DFT results

Calculations on In8P7As [No. 8] with r2SCAN meta-GGA yield an atomic volume of 26 Å³ per atom.

Calculations on Pb5SeTe4 [No. 166] (under uniaxial strain of -1.5% in the [11-20] direction) with MACE-MPA-0 (machine-learned potential) yield an atomic volume of 34 Å³ per atom.

With DFT-LDA, we obtain for wurtzite AlN [P63mc] a calculated band-gap energy of 4.4 eV. Measurements on it find a band gap of 6.2 eV (adamantine, 300 K).

Calculations on cubic PbTiO3 (relaxed from Pmmm) with r2SCAN meta-GGA (remark: doubtful: it includes the strain energy of another functional's geometry) yield a formation energy from the elements of -2.5 eV/atom. Measurements on PbTiO3 (P4mm) find a formation enthalpy of -1194 kJ/mol, or -2.476 eV/atom (298 K, Kubaschewski's thermochemical tables).

With DFT (PBE), we obtain for GeSi3 [No. 156] (+2% biaxial strain parallel to (10-10)) an atomic volume of 22 Å³ per atom.

With PET-MAD-S 1.6 (machine-learned potential), we obtain for In2O3 [No. 61] (-3% biaxial strain parallel to (001)) an atomic volume of 12 Å³ per atom. In experiments on unstrained In2O3 (R-3c), the volume is 12.61 Å³/atom (diffraction).

With PET-OMat-S+D3(BJ) (machine-learned potential), we obtain for Zn3In2S6 [No. 156] (under uniaxial strain of +0.75% in the [1-100] direction) a total energy per atom referenced to zero strain of 0.283 meV/atom and a uniaxial stress (tension positive) of 0.567 GPa.

With r2SCAN meta-GGA, we obtain for GaB2N2P [No. 156] an atomic volume of 10 Å³ per atom.